Computed values

CsTlTiF<sub>6</sub> (P312) by GGA-PBEsol => calculated direct gap E<sub>g</sub>,dir 3.923 eV
NaHF (C2/m) by r²SCAN => atomic volume 12.4 Å³ per atom
Ag<sub>2</sub>HgCl<sub>2</sub>Br<sub>2</sub> (C2) by HSE => calculated direct gap E<sub>g</sub>,dir 2.653 eV
chalcopyrite magnesium silicon nitride, +4.5% uniaxial strain along [110] by HSE06+BSE => real part of the complex refractive index at 589 nm with excitonic effects 2.153
C<sub>2</sub>HgN<sub>2</sub> (I-42d), at 2 GPa by r2SCAN+rVV10 => atomic volume 17.6 Å³ per atom [experiment: C2HgN2 (I-42d) at ambient pressure: volume 20.64 Å³/atom (diffraction)]
Be<sub>2</sub>LiGaSe<sub>4</sub> (I-42m) by revTPSS => calculated energy gap 2.65 eV
ZnAlAsS (R3m) by GGA-PBEsol => elastic stiffness c13 40.27 GPa, elastic stiffness c33 140.5 GPa, elastic stiffness c44 32.48 GPa, VRH Poisson's ratio 0.282, longitudinal wave speed c<sub>L</sub> in a polycrystal 5.575 km/s, polycrystalline transverse sound velocity 3.072 km/s
Hf<sub>2</sub>TiGeC<sub>4</sub> (P3m1), on the lattice of Hf2TiSiC4 by PBEsol+DMFT => calculated energy gap 0.84 eV